Compound  Symmetry  Case  Functional  Remark  Result  lab value
LaScCN2O2  P3m1, trigonal  -  r2SCAN  -  E_form -2.3 eV per atom  -
SrRu2O6  P-31m, trigonal  (0001) biaxial strain, ε = -3%  LDA  without LO-TO splitting  highest phonon wavenumber at q = 0 (without LO–TO splitting) 654 cm-1  unstrained SrRu2O6 (layered hexagonal, Ru honeycomb, P-31m): highest zone-centre phonon = 632.5 cm⁻¹ (powder, 300 K, polarized Raman)
K2Li2SSe  P4mm, tetragonal  -  PBEsol  -  one-third of the trace of the high-frequency dielectric tensor 3.932; directionally averaged long-wavelength refractive index 1.983; n_e − n_o -0.042  -
stannic sulfide  R-3m, rhombohedral  -  rVV10  -  cell volume per atom 24 A^3/atom  -
MgRuAs  P4/nmm  -  r2SCAN  -  lattice constant a 4.148 Å; cell parameter along the c axis 5.922 Å; crystal density 6.527 g cm⁻³; avg. NN distance r_NN 2.560 Å  -
cadmium tin diarsenide  P-4m2, tetragonal  (001) biaxial strain, ε = -1.2%  PET-OMat-S (machine-learned potential)  -  E_strain 1.626 meV atom⁻¹; avg. in-plane stress (+ = tension) -0.766 GPa  -
Co3PdSi4  R3  -  PET-OMat-S (machine-learned potential)  -  softest optical mode frequency at q = 0 (negative if unstable) 128.8 cm-1  -
Zr3Nb3SiAs2  P-62m, hexagonal  -  AM05  -  DOS near E_F (about ±0.2 eV) 1.230 states/eV per atom  -
cinnabar (HgS)  P3221  -0.8% biaxial strain in the (11-20) plane  r²SCAN+D3(BJ)  without LO-TO splitting  highest phonon wavenumber at q = 0 (without LO–TO splitting) 342 cm-1  unstrained HgS (P3121): highest zone-centre phonon = 342 cm⁻¹ (Raman and infrared spectroscopy)
AuCuCoSn  P3m1, trigonal  -  HSEsol  -  DOS near E_F (about ±0.2 eV) 0.278 states/eV per atom; average Fermi velocity 6.407 10⁵ m/s; Hill shear modulus 22.19 GPa; VRH Young's modulus 62.54 GPa; c11 140.7 GPa; c12 118.4 GPa  -
IrSnSe4  C2/m, monoclinic  (100) plane strained biaxially by +1.6%, remaining dimensions unchanged  r²SCAN+D3(BJ)  -  calculated bandgap energy 0.0 eV  -
MgTiPtCu  F-43m, cubic  -  LDA  -  DOS near E_F (about ±0.2 eV) 0.824 states/eV per atom; average Fermi velocity 3.054 10⁵ m/s  -
TiAlCo4  F-43m, cubic  -  rev-vdW-DF2  -  DOS near E_F (about ±0.2 eV) 1.374 states/eV per atom; spin polarization ratio near the Fermi energy -34.75 %; largest local magnetic moment (spin contribution) 0.602 μ_B  -
Fr2KScI6  Fm-3m, cubic  in the Fr2KYI6 lattice  HISS  -  calculated bandgap energy 4.0 eV  -
strontium hexafluorogermanate  Fm-3m, cubic  -  HSE06  without LO-TO splitting  highest phonon wavenumber at q = 0 (without LO–TO splitting) 660 cm-1  -
ceria (CeO2)  Fm-3m  +0.75% uniaxial strain along [001]  SOGGA  -  cell volume per atom 13 A^3/atom  unstrained CeO2 (Fm-3m): volume = 13.18 Å³/atom (298 K, diffraction)
TiCu2Al3  P4/mmm, tetragonal  -  PET-OMat-S (machine-learned potential)  -  softest optical mode frequency at q = 0 (negative if unstable) 110.2 cm-1  -
La2Ge2Te  R-3m, rhombohedral  -  PET-OMAD-S (machine-learned potential)  -  cell volume per atom 27 A^3/atom  -
SrKTlO2  C2/m  -  rVV10  -  Hill shear modulus 20.90 GPa; VRH Young's modulus 52.85 GPa; frequency of the highest optical mode at Γ in the computed cell 415.7 cm-1; mixing energy relative to SrTl2O2 and SrK2O2 in the R-3m structure -128.6 meV atom⁻¹; Poisson's ratio (Hill) 0.264; polycrystalline P-wave velocity 3.393 km/s  -
half-Heusler YNiBi  F-43m, cubic  -  PBEsol  -  lattice constant a 6.390 Å; crystal density 9.078 g cm⁻³; avg. NN distance r_NN 2.767 Å; minimum distance from Ni to its nearest neighbors 2.767 Å; longest Ni bond length in the first coordination shell 2.767 Å  a = 6.41 Å (half-Heusler (MgAgAs type), single crystal, X-ray diffraction)
1T-TiTe2  P-3m1  +3% shear strain between [1-100] and [11-20]  r²SCAN+D3(BJ)  -  softest optical mode frequency at q = 0 (negative if unstable) 103.1 cm-1  -
SrZn5  P6/mmm, hexagonal  in the SrPt5 lattice  PBEsol  -  softest optical mode frequency at q = 0 (negative if unstable) 87.98 cm-1  -
ZrPd2O6  P-31m, trigonal  -  PBEsol  doubtful  electron band mass 0.81 m_e  -
Ba2SbH  P4/nmm, tetragonal  -  HSE06  -  calculated lowest direct band-gap energy E_dir 1.169 eV  -
Ta3NbMo2C6  P3m1, trigonal  -  PBEsol  -  softest optical mode frequency at q = 0 (negative if unstable) 79.01 cm-1  -
Zr8LiPdAg2  I4/mmm  -  HSE06  -  E_form -0.2 eV per atom  -
VSi2C3  P3m1, trigonal  -  PBEsol  -  magnetization M 0.0 Bohr magnetons per atom  -
HfZrS4  C2/m, monoclinic  uniaxial [010] strain of -3%  r²SCAN+D3(BJ)  -  longest S bond length in the first coordination shell 2.571 Å; average Poisson strain 0.598 %  -
VIr  P4/mmm, tetragonal  in the VNi lattice  HISS+SOC  without LO-TO splitting  highest phonon wavenumber at q = 0 (without LO–TO splitting) 357 cm-1  -
NaLiSe  P4/nmm, tetragonal  -  HSE06@PBE  -  calculated lowest direct band-gap energy E_dir 3.429 eV  -
Co4Al4SiGe  C2/m, monoclinic  -  PET-OMat-S (machine-learned potential)  -  cell volume per atom 13 A^3/atom  -
AlBNP  P3m1, trigonal  pressure: 10 GPa  r2SCAN  -  lattice constant a 3.104 Å; cell parameter along the c axis 5.214 Å; crystal density 3.158 g cm⁻³; avg. NN distance r_NN 1.747 Å; minimum distance from P to its nearest neighbors 1.941 Å; longest P bond length in the first coordination shell 1.941 Å  -